First-principles data

Cd2SnMgO4 (Pmm2) (ε_biax = +1.6% in the (001) plane) was studied in revPBE, where its theoretical band-gap energy equals 1.04 eV.
Within HSE06@PBE, CsBr (P6_3/mmc) is found to have a theoretical band-gap energy of 5.21 eV. In experiments on CsBr (Pm-3m), the band gap is 7.3 eV.
K4HgCS (R3m) (+2% biaxial strain in the (0001) plane, other dimensions held) was studied in HSE06, where its theoretical band-gap energy equals 0.79 eV.
A sheet of GeBi2S2Te2 (+0.8% uniaxial strain in its plane, at right angles to a shortest lattice vector) was studied in PBEsol, where its theoretical band-gap energy equals 0.76 eV.